DFT results

Compound; Space group; System; Functional; Remark; Computed band gap [eV]; measured
Mg₂HgZnTe₄; P3m1; -; HSE; -; 1.35; -
Ga₄Se₃S; Cm; atomically thin sheet, 2 layers; HSE06@PBE; -; 2.48; -
Ca₄Cd₃AuZn₈; Cm; -; GGA-PBEsol; -; 0.00; -
MnAu₃; -; film with its surfaces parallel to the (100) planes, about 8 Å thick, with Pd for the outermost Au; HSE12s; -; 0.00; -
Au3Ag2In2; C2/m; (001) surface, 12.9 Å film; r²SCAN; -; 0.00; -
WMoS₄; Cm; atomically thin sheet, 1 layer; HSE12s; -; 2.09; WMoS4 (alloy, P63/mmc): band gap = 2.2 eV (1 layer, 300 K, scanning tunnelling spectroscopy)
BaAl₂Ge₂; Fmmm; -; SOGGA11; doubtful: it relaxed to a cell whose proportions differ from the given one's by over 8%; 0.00; -
BaCdOS; -; (11-20) film, about 8 Å thick (on the ordered crystal's own axes); HSE; -; 3.23; -
LiRhS₂; P-3m1; -; PBEsol+DMFT; -; 1.16; -
Cd₆Sn₂S₄TeSe₃; Fmm2; -; GGA-PBEsol; -; 0.00; -
TiTa₂Ru₄Al; -; film with its surfaces parallel to the (110) planes, about 9 Å thick, with Ir for the outermost Al; HISS; -; 0.00; -
(100)-oriented CoPt₄Ni₄ surface; I4/mmm; 7.9 Å film; HSE; -; 0.00; -
Hf₄TaNbSe₆Te₆; P1; -; HISS; -; 0.00; -
(010)-oriented LaBi₂Sb₂ surface; Cmcm; 13.7 Å film; HSE; -; 0.00; -
(010)-oriented TaNb₂Mo₃ surface; Amm2; 8.0 Å film; HSEsol; -; 0.00; -
Rh5SiGe2; Pmc21; -; r²SCAN; -; 0.00; -